Computed values

Q: What does PBEsol give for monoclinic LiNa5F6 [C2/m] ([100] axis strained by -1.5%, remaining dimensions unchanged)?
A: The calculated energy gap is 6.4 eV.

Q: What does PBE give for trigonal Cd6S5Te [P3m1] (-2.25% biaxial strain in (0001), no Poisson relaxation)?
A: The calculated energy gap is 0.0 eV.

Q: What does PBE give for tetragonal SnTiPb2O6 [P4/mmm] (at 15 GPa)?
A: The calculated energy gap is 1.8 eV.

Task: estimate the PBE result for orthorhombic W2MoO9 [Cmmm] ([001] axis strained by +3%, remaining dimensions unchanged).
Answer: calculated energy gap 0.2 eV

Task: estimate the HSE06 result for rhombohedral ZnCdSeTe [R3m] (+2.4% biaxial strain in (10-10), no Poisson relaxation) (remark: doubtful: the step to a band edge, which was taken from another method's bands, may not hold here).
Answer: calculated energy gap 0.7 eV

Task: estimate the PBE result for Pb2MgMoO6 [I4/m] (-2% biaxial strain in the (001) plane).
Answer: calculated energy gap 1.4 eV

Q: What does r²SCAN give for hexagonal BiCd3NAs2 [P-6m2]?
A: The calculated energy gap is 0.0 eV.

Q: What does GW (G₀W₀@PBE) give for monoclinic indium(II) selenide?
A: The calculated energy gap is 1.0 eV.
Measurements on InSe (R3m) find a band gap of 1.22 eV (modulated reflectance at room temperature).

Q: What does PBE0 give for tetragonal In2CuSbS2 [I-4m2]?
A: The calculated energy gap is 1.0 eV.

Task: estimate the rSCAN result for hexagonal MoZrS4 [P-6m2] (ε_[0001] = -0.8%, uniaxial).
Answer: calculated energy gap 0.0 eV

Q: What does PBEsol give for a sheet of MoS2 (+3% uniaxial strain along a shortest lattice vector, other dimensions held) (remark: doubtful: the k-points may have missed a band edge, or a crossing of bands)?
A: The calculated energy gap is 1.5 eV.

Q: What does r2SCAN+rVV10 give for rhombohedral Ta3Sb2 [R-3m]?
A: The calculated energy gap is 0.0 eV.

Task: estimate the LDA result for trigonal GeSiCSn [P3m1].
Answer: calculated energy gap 0.0 eV

Task: estimate the GW (G₀W₀@PBE) result for Rb2HfF6 [P-3m1].
Answer: calculated energy gap 10.4 eV

Q: What does PBEsol give for trigonal ordered Hf0.5Ti0.5O2 [P-3m1] (remark: doubtful)?
A: The calculated energy gap is 3.5 eV.
In the lab, Hf0.5Ti0.5O2 (orthorhombic, Pbcn) shows an optical gap of 3.42 eV (film, annealed, indirect allowed transition, XPS Hf:Ti 0.38:0.62, optical absorption).

Task: estimate the HSE06@PBE result for monoclinic In4Te5O [Cm].
Answer: calculated energy gap 1.3 eV

Task: estimate the WC result for zinc blende gallium bismide (ε_[001] = +0.8%, uniaxial).
Answer: calculated energy gap 0.0 eV

Task: estimate the GW (G₀W₀@PBE) result for orthorhombic SnGeSi2O8 [Cmm2].
Answer: calculated energy gap 4.8 eV

Task: estimate the PBE result for monoclinic Al8Ag2PtRu [C2] (constrained to the RuPtCu2Al8 lattice).
Answer: calculated energy gap 0.0 eV

Task: estimate the vdW-DF result for layered perovskite Sr2MoO4 [I4/mmm] (-1.5% biaxial strain in the (001) plane).
Answer: calculated energy gap 0.0 eV
As measured, unstrained Sr2MoO4 (I4/mmm) has a band gap of 0 eV (a metal, no gap).

Task: estimate the GW (G₀W₀@PBEsol) result for Sc2GaAlO6 [P-6m2].
Answer: calculated energy gap 5.2 eV

Q: What does PBEsol give for a freestanding sheet of W2HfS3Se3 (+0.5% in-plane biaxial strain)?
A: The calculated energy gap is 0.3 eV.

Task: estimate the PBEsol result for YAl3B2N6 [P3m1] (on the lattice of InAl3B2N6).
Answer: calculated energy gap 2.4 eV

Task: estimate the PBE result for orthorhombic TaTiSi4 [F222].
Answer: calculated energy gap 0.0 eV